- Cd2HgZnS4 (space group No. 115), on the lattice of Cd2HgZnSe4: HSE theoretical band gap 1.42 eV
- calcium fluoride (space group No. 62): LDA theoretical band gap 7.48 eV [measured: CaF2 (Fm-3m): band gap = 11.8 eV (indirect)]
- Pd2AgSn (space group No. 123): r2SCAN+rVV10 theoretical band gap 0.00 eV
- Hf2V3Co (space group No. 166), +2% uniaxial strain along [11-20]: r²SCAN theoretical band gap 0.00 eV
- ordered In0.75Ga0.25S (space group No. 160), on the lattice of In3GaSe4: SG4 theoretical band gap 0.51 eV
- Cs4AuLiAs2 (space group No. 12): GW (G0W0 from r2SCAN) theoretical band gap 1.93 eV
- K2TlGaSe6 (space group Cm): HSE theoretical band gap 0.74 eV
- RuAsSe (space group No. 14), on the lattice of FeAsSe: r²SCAN theoretical band gap 0.82 eV
- Rb2PtSe2 (space group No. 71): DD-RSH-CAM theoretical band gap 2.68 eV
- Cu2HgGeS2Te2 (space group No. 5), +1% biaxial strain in the (010) plane: HSE theoretical band gap 0.73 eV
- SrBrI (space group No. 12): vdW-DF theoretical band gap 4.27 eV [measured: SrBrI (Pnma): optical gap = 5.7 eV (78 K)]
- Rb2In4IClBr4 (space group No. 65): WC theoretical band gap 1.78 eV
- SnSi5N8 (space group Pm): mBEEF theoretical band gap 3.50 eV
- chalcopyrite CuInSe2 (space group I-42d): HSE theoretical band gap 0.85 eV [measured: band gap = 1.0 eV (chalcopyrite, 298 K)]
- Mg3Hf2ZrPd6 (space group No. 71): HISS theoretical band gap 0.00 eV
- pseudocubic Si3P4 (space group No. 215): LMBJ theoretical band gap 0.78 eV